{"formula": "NaCdSb", "sg": "Pnma", "xc": "GGA-PBEsol", "distance from cadmium to the furthest atom in its first coordination sphere [Å]": 2.960}
{"formula": "C1 Ge3 Pb2 Sn2", "sg": "R3m", "xc": "r²SCAN", "volumetric mass density [g/cc]": 6.762, "average nearest-neighbor distance [Å]": 2.515, "a [Å]": 4.237, "c [Å]": 41.78, "mean bond length between the Pb site and its 4 nearest neighbours [Å]": 2.635}
{"formula": "Pb2 Se3 Zn1", "sg": "P-3m1", "xc": "GGA-PBE", "remark": "doubtful", "DOS near EF (about ±0.2 eV) [states/eV per atom]": 0.013}
{"formula": "Ta2W2MoN5", "sg": "C2", "xc": "PET-OMat-S (machine-learned potential)", "enthalpy of formation [eV atom⁻¹]": -0.7}
{"formula": "zincblende SiGe", "xc": "WC", "remark": "doubtful: it includes the strain energy of another functional's geometry", "E − E(Cm) [meV per atom]": -8.64}
{"formula": "Cu1 Mg1 Se2", "sg": "P3m1", "xc": "PW91", "DOS at the Fermi level [states/eV per atom]": 0.604, "average Fermi velocity [10⁵ m/s]": 3.217}
{"formula": "P2Se5", "sg": "Fdd2", "case": "+1.2% biaxial strain in the (100) plane", "xc": "GGA-PBEsol", "distance from selenium to the furthest atom in its first coordination sphere [Å]": 2.352, "perpendicular strain ε⊥ along the (100) normal [%]": -0.473}
{"formula": "RuFe", "sg": "Cm", "case": "+1% biaxial strain in the (001) plane", "xc": "WC", "remark": "doubtful", "DOS near EF (about ±0.2 eV) [states/eV per atom]": 1.454}
{"formula": "WVS4", "sg": "P-6m2", "case": "+1% uniaxial strain along [1-100]", "xc": "PBE+D3(BJ)", "mean transverse strain ε_trans [%]": -0.161}
{"formula": "Sn8S7Se", "sg": "P2/m", "xc": "CHGNet 0.3.0 (machine-learned potential)", "volume per atom [Å³ per atom]": 25}
{"formula": "CuAu-ordered Ga2PAs", "sg": "P-4m2", "case": "+1% uniaxial strain along [001]", "lab value": "unstrained Ga2PAs (alloy, F-43m): band gap = 2.0 eV (300 K)", "xc": "GW (G₀W₀@PBE)", "calculated VBM–CBM gap [eV]": 1.6}
{"formula": "α-GeSe", "sg": "Pnma", "case": "-1.5% uniaxial strain along [001]", "xc": "rev-vdW-DF2", "electron band mass [m_0]": 0.23}
{"formula": "Ag2 Cu3 Ni1 Sn2", "sg": "R3m", "case": "at 1.5 GPa", "xc": "r²SCAN", "DOS near EF (about ±0.2 eV) [states/eV per atom]": 0.308}
{"formula": "Ge3 S1 Se1 Te1", "sg": "Imm2", "xc": "revPBE", "remark": "doubtful: the gap is so narrow that the bands may be inverted", "electron band mass [m_0]": 0.16}
{"formula": "Na1 Sb1 Zn1", "sg": "P4/nmm", "xc": "PW91", "DOS near EF (about ±0.2 eV) [states/eV per atom]": 0.105}
{"formula": "Al4 S1 Se2 Te1", "sg": "P3m1", "case": "-1.6% uniaxial strain along [1-100]", "xc": "PBE+D3(BJ)", "mean transverse strain ε_trans [%]": 0.352}